Computed values

| Formula | Space group | Case | expt. | Method | Volume [Å³ per atom] |
|---|---|---|---|---|---|
| CaGeF6 | Fm-3m | under 4 GPa | - | PBEsol | 15.7 |
| pyrite-type tin dioxide | Pa-3 | - | SnO2 (P42/mnm): volume = 11.92 Å³/atom (diffraction) | MS-PBEl | 11.3 |
| ScCuPb | F-43m | - | - | LDA | 19.5 |
| HgTl2PbCl4 | C2/m | - | - | PBE0+SOC | 32.8 |
| LaHgAsO | P4/nmm | - | - | optB88-vdW+U | 21.0 |
| YScIrNi | F-43m | - | - | r2SCAN | 17.9 |
| Na2N3I | P4/mbm | - | - | r2SCAN | 18.8 |
| Y4Te3SeS3 | C2 | - | - | MACE-MPA-0 (machine-learned potential) | 28.6 |
| Fr2PI5 | I4mm | - | - | r²SCAN+D3(BJ)-ATM | 48.5 |
| Zn2AsBr | I-42d | - | - | r²SCAN+D3(BJ) | 24.4 |
| TiZrPbSe6 | R3 | - | - | r²SCAN+rVV10 | 25.1 |
| Lu2Si2O7 | C2/m | - | volume = 12.51 Å³/atom (293 K, diffraction) | r2SCAN | 12.5 |
| YWO4 | Cmmm | ε_biax = -2% in the (001) plane | - | r2SCAN | 12.7 |
| zinc-blende ZnS | F-43m | +2% uniaxial strain parallel to [110] | unstrained ZnS (F-43m): volume = 19.84 Å³/atom (diffraction) | WC | 19.8 |
| Bi3SbSe2Te4 | R3m | -1.5% uniaxial strain along [1-100] | - | HSE06+D3(BJ) | 29.9 |
| Ag4SrP2 | R-3m | - | - | PET-OMat-S (machine-learned potential) | 20.1 |